We ran derived from a Pourbaix diagram (r²SCAN+U, with tabulated energies of ions and oxides) on II-Nb2Ni4O9 and found that its max. ΔG_pbx per Ni atom (pH 14, 0.6 to 1.5 V) is 0.50 eV.